Calculated properties

Compound	Symmetry	Functional	r2SCAN gap without SOC [eV]	experiment
orthorhombic LaSe2 (lanthanum diselenide)	Pma2	r²SCAN	0.39	LaSe2 (P21/c): band gap = 1.06 eV (film, optical transmission)
BiAuO3	Cmcm	r²SCAN	0.08	-
trigonal Pd1 Pt3 S6 Tl2	P-3m1	r²SCAN	0.50	-
tetragonal Ba2 Hf1 O4	I4/mmm	r²SCAN	3.84	-
ilmenite-type CuVO3	R-3	r²SCAN	0.71	-
rhombohedral ZnSiF6·6H2O	R-3	r²SCAN	5.86	-
rhombohedral GeO2 (germanium dioxide)	R32	r²SCAN	4.17	GeO2 (rutile, P42/mnm): band gap = 4.6 eV (single crystal, spectroscopic ellipsometry)
orthorhombic C10H4F2O2S	Pnma	r²SCAN	3.51	-
monoclinic La2Si2O7 (lanthanum disilicate)	C2/m	r²SCAN	5.09	-
monoclinic Cs2 H8 Mg3	C2/m	r²SCAN	3.22	-
tetragonal ordered MgTe0.8S0.2	I-4m2	r²SCAN	2.83	-
orthorhombic C3 Hg1 K1 N3 O3	Pnma	r²SCAN	3.75	-
hexagonal Ni3 Rb2 S4	P63/mmc	r²SCAN	1.04	-
cubic Ac1 Ag1 Cl6 Cs2	Fm-3m	r²SCAN	3.99	-
trigonal Ag1 S2 Y1	P3m1	r²SCAN	2.51	-
Zn(NO3)2	R3	r²SCAN	2.09	-